First-principles data

As measured, Cu3N (Pm-3m) has a volume of 13.87 Å³/atom (diffraction). GGA-PBEsol gives Cu3N (Pm-3m) a mean atomic volume of 14 A^3/atom.